{"formula": "Ba-Mg-In-Ga compound BaMgIn2Ga2", "sg": "P-3m1", "xc": "HSE12s", "electronic density of states near the Fermi level (within about 0.4 eV) [states/eV per atom]": 0.430}
{"formula": "Sc-Ru-Ni-Zn compound ScRuNiZn", "sg": "F-43m", "xc": "SevenNet-0 (machine-learned potential)", "formation energy per atom [eV atom⁻¹]": -0.40}
{"formula": "barium tin titanium oxide (BaSnTi2O6)", "sg": "P4mm", "case": "N replacing O (site 4 of 4), site fraction 1/24", "xc": "HSE", "computed widest band gap in the vicinity of the Fermi level [eV]": 1.651, "computed HOMO-LUMO energy gap ΔEHL [eV]": 0.000}
{"formula": "strontium lanthanum platinum phosphide (SrLaPt2P2)", "sg": "P63/mmc", "case": "neutral La vacancy, cell size N_atoms = 36", "xc": "HSE", "electronic density of states near the Fermi level (within about 0.4 eV) [states/eV per atom]": 0.267}
{"formula": "CaRhCoP2", "sg": "I-4m2", "case": "(100) surface, 5.8 Å film", "xc": "GGA-PBEsol", "γ_surf [J/m²]": 1.46}
{"formula": "Sn5Ge5Si2", "sg": "Cm", "case": "neutral Si on the Ge site (next to 2 Ge and 2 Sn), cell size N_atoms = 36", "xc": "r²SCAN", "mean outward displacement of first-shell atoms from the defect site [angstrom]": -0.040, "displacement d_max of the most displaced host atom [angstrom]": 0.041}
{"formula": "Pt3TaS4Se4", "sg": "P3m1", "xc": "TM", "electronic density of states near the Fermi level (within about 0.4 eV) [states/eV per atom]": 0.216}
{"formula": "alpha-quartz GeO2", "xc": "DD-r2SCANH", "computed widest band gap in the vicinity of the Fermi level [eV]": 7.609, "computed HOMO-LUMO energy gap ΔEHL [eV]": 7.609, "measured": "band gap 6.6 eV (hexagonal, quartz type)"}
{"formula": "scandium iridium oxide (Sc2IrO6)", "sg": "P42/mnm", "case": "neutral O vacancy (site 1 of 2), cell size N_atoms = 36", "xc": "r²SCAN", "electronic density of states near the Fermi level (within about 0.4 eV) [states/eV per atom]": 0.598}
{"formula": "Sn3Pb4S5Se2", "sg": "Cm", "xc": "HSE", "computed widest band gap in the vicinity of the Fermi level [eV]": 0.283, "computed HOMO-LUMO energy gap ΔEHL [eV]": 0.283}
{"formula": "Hf-Ir-Ga compound Hf2IrGa3", "sg": "R-3m", "xc": "optPBE-vdW", "computed electronic band gap [eV]": 0.00}
{"formula": "magnesium manganese hafnium selenide (MgMnHfSe4)", "sg": "Imma", "xc": "GGA-PBEsol", "cell parameter a [angstrom]": 7.682, "cell length b [angstrom]": 7.718, "c [angstrom]": 11.21}
{"formula": "pyrite-type SiN2", "case": "(110) surface plane, 6.3 Å thin film", "xc": "r²SCAN", "computed Eg^dir [eV]": 1.049}
{"formula": "Hf3Mn2Pd", "sg": "P4/mmm", "xc": "GGA-PBEsol", "remark": "without LO-TO splitting", "highest phonon wavenumber at q = 0 (without LO–TO splitting) [1/cm]": 246}
{"formula": "rhombohedral perovskite GaLaO3", "xc": "DD-RSH-CAM", "computed widest band gap in the vicinity of the Fermi level [eV]": 6.711, "computed HOMO-LUMO energy gap ΔEHL [eV]": 6.711, "measured": "GaLaO3 (Pnma): band gap 4.4 eV"}
{"formula": "Ag-Cu-Al compound Ag3Cu2Al3", "sg": "P3m1", "xc": "WC", "electronic density of states near the Fermi level (within about 0.4 eV) [states/eV per atom]": 0.305}
{"formula": "In-Sn compound InSn2", "sg": "I4/mmm", "case": "(001) surface plane, 14.7 Å thin film", "xc": "r2SCAN+rVV10+SOC", "γ_surf [J/m²]": 0.49}
{"formula": "AlIn5N3As3", "sg": "P31m", "xc": "r²SCAN", "formation energy per atom [eV atom⁻¹]": -0.09}
{"formula": "lanthanum yttrium lutetium oxide (LaY3Lu4O12)", "sg": "Pm", "xc": "GGA-PBEsol", "average distance between La and its 8 nearest neighbours [angstrom]": 2.622, "average distance between Y and its 8 nearest neighbours [angstrom]": 2.536}
{"formula": "Sc6As2P3S", "sg": "P-1", "case": "Ti substituting for Sc (next to 1 As, 3 P and 2 S), 1 in 18", "xc": "HSEsol", "electronic density of states near the Fermi level (within about 0.4 eV) [states/eV per atom]": 0.195}
{"formula": "NbZrO4F", "sg": "C2/m", "xc": "GGA-PBEsol", "V/N [Å³ per atom]": 18.0}
{"formula": "MnSb2", "sg": "Pa-3", "case": "(111) surface, 7.5 Å film", "xc": "GGA-PBEsol", "γ_surf [J/m²]": 0.76}
{"formula": "KHBr2", "sg": "P63/mmc", "case": "neutral Br vacancy, cell size N_atoms = 32", "xc": "HSE", "remark": "doubtful: two programs disagree under PBEsol", "largest single-site spin moment (m_max) [Bohr magnetons]": 0.654}
{"formula": "Ga3Al5In4P6As6", "sg": "P1", "xc": "DFT-LDA", "direction-averaged hole mass mh (harmonic mean) [mₑ]": 0.204}
{"formula": "Co-Ni-Cu-Al compound Co2NiCuAl4", "sg": "Pmm2", "case": "Mn replacing Co (site 2 of 2), site fraction 1/8", "xc": "r²SCAN", "electronic density of states near the Fermi level (within about 0.4 eV) [states/eV per atom]": 0.415}
{"formula": "tantalum niobium vanadium nitride (Ta3Nb2VN3)", "sg": "Cm", "xc": "MS2", "remark": "doubtful: it includes the strain energy of another functional's geometry", "mixing energy relative to TaNbN and TaVN in the Cm structure [meV per atom]": 9.120}
{"formula": "Au-Cu-Al compound AuCu3Al2", "sg": "I41/amd", "case": "(001) surface plane, 5.7 Å thin film", "xc": "GGA-PBEsol", "computed electronic band gap [eV]": 0.00}
{"formula": "AgGeSiP3", "sg": "Cm", "case": "Fe replacing Ge, 25% Fe-doped", "xc": "WC", "remark": "doubtful", "total spin moment ms of the cell [Bohr magnetons]": 0.665, "largest single-site spin moment (m_max) [Bohr magnetons]": 0.539}
{"formula": "ZrPdIn2", "sg": "P4/mmm", "case": "(110) surface, 6.8 Å film", "xc": "HSE", "computed electronic band gap [eV]": 0.00}
{"formula": "Rh-Ni-In compound Rh2NiIn3", "sg": "P-3m1", "case": "(10-10) surface plane, 7.8 Å thin film", "xc": "GGA-PBEsol", "work function Φ [eV]": 4.49}
{"formula": "lanthanum nickel aluminum phosphide (La2Ni4AlP3)", "sg": "P-4m2", "case": "neutral Al on the P site (4-fold site), 30-atom supercell, referenced to the pure elements", "xc": "r²SCAN", "energy of formation [eV]": 0.61}
{"formula": "Ag4Zn5", "sg": "I4/mmm", "case": "In substituting for Zn (next to 4 Ag and 8 Zn), 1 in 15", "xc": "AM05", "electronic density of states near the Fermi level (within about 0.4 eV) [states/eV per atom]": 0.233}